{"compound": "LuNiIn", "space_group": "P-62m", "method": "r²SCAN", "average volume per atom [Å^3/atom]": 19.1}
{"compound": "Ta2Mo", "space_group": "I4/mmm, #139", "method": "GGA-PBEsol", "average volume per atom [Å^3/atom]": 16.7}
{"compound": "CoPtCu12", "space_group": "R-3, #148", "method": "EAM (force field)", "remark": "not the ground state", "average volume per atom [Å^3/atom]": 11.7}
{"compound": "PtAuAg2", "space_group": "Pmm2, #25", "method": "EAM (force field)", "average volume per atom [Å^3/atom]": 16.2}
{"compound": "cubic CsPbBr3", "method": "HSE", "average volume per atom [Å^3/atom]": 42.4, "experimental value": "volume = 40.45 Å³/atom (diffraction)"}
{"compound": "tetragonal SnTiO3", "space_group": "P4mm", "method": "MACE-MPA-0 (machine-learned potential)", "remark": "doubtful: it relaxed to a cell whose proportions differ from the given one's by over 8%", "average volume per atom [Å^3/atom]": 14.7}
{"compound": "Hf2WIrO8", "space_group": "Cmm2", "method": "r²SCAN", "average volume per atom [Å^3/atom]": 11.8}
{"compound": "ZrTaCoSi2", "space_group": "I-4m2, #119", "method": "PET-OMat-S (machine-learned potential)", "average volume per atom [Å^3/atom]": 15.8}